Computed values

Ag$_{2}$MgSc (Fm$\bar{3}$m) by r²SCAN-L => cell volume per atom 19.0 Å³/atom
MnPd$_{5}$ (P$\bar{6}$2m) by r2SCAN (remark: not the ground state) => polycrystalline shear wave velocity 2.187 km/s, elastic Debye temperature θ$_{D}$ 297.5 K
CuLaMgP$_{2}$ (P3m1) by HSEsol => calculated bandgap 0.99 eV
AgScSe$_{3}$Sr (Cmcm) by GW (G0W0@HSE06) => calculated lowest direct band-gap energy E$_{dir}$ 2.519 eV
RbBiSTe (R3m) by r2SCAN => lattice parameter a 4.371 Å, unit-cell parameter c 24.46 Å, D$_{calc}$ 5.589 g/cm^3, mean distance to the closest neighbouring atom 3.068 Å
C$_{5}$Si$_{2}$Ta$_{2}$Zr (P3m1) by PET-MAD-S 1.6 (machine-learned potential) => E$_{f}$ -0.16 eV per atom
GaRuSc (Cmcm) by r2SCAN => E$_{f}$ -0.61 eV per atom
TiW$_{3}$ (P4/mmm) by RPA@r²SCAN => E$_{f}$ 0.01 eV per atom
GaSbSn (P$\bar{3}$m1), ε_[1$\bar{1}$00] = +1.5%, uniaxial by PBEsol => lowest optical phonon frequency at Γ (imaginary shown as negative) 28.92 cm^-1
BCs$_{2}$KP$_{2}$ (I4/mmm) by r2SCAN => cell volume per atom 39.4 Å³/atom
BaScSiF (P4/nmm) by PBEsol (remark: doubtful) => orientationally averaged effective hole mass (harmonic average) 0.976 m₀
BiSb3Nb4O16 (P1) by LDA (remark: doubtful: it includes the strain energy of another functional's geometry) => E$_{f}$ -2.47 eV per atom
cubic perovskite KO$_{3}$Ta, ε_[001] = +2.4%, uniaxial by PBEsol => energy difference ΔE with respect to the unstrained lattice 8.993 meV/atom, applied uniaxial stress (σ > 0 for tension) 9.145 GPa
Nb$_{2}$Ru$_{3}$Sn$_{2}$ (R3m) by MACE-MPA-0 (machine-learned potential) => polycrystalline shear modulus in the Voigt-Reuss-Hill approximation 79.80 GPa, modulus of elasticity (Hill average) 212.8 GPa, C11 336.0 GPa, C12 164.3 GPa, C13 145.6 GPa, C33 335.2 GPa
MoNi$_{3}$ (P6$_{3}$/mmc) by HSEsol => calculated bandgap 0.00 eV
chalcopyrite AgGaTe$_{2}$, (110) in-plane biaxial strain of +3%, no out-of-plane cell relaxation by DD-r²SCANH => calculated bandgap 1.07 eV [experiment: unstrained AgGaTe2 (I-42d): band gap = 1.36 eV]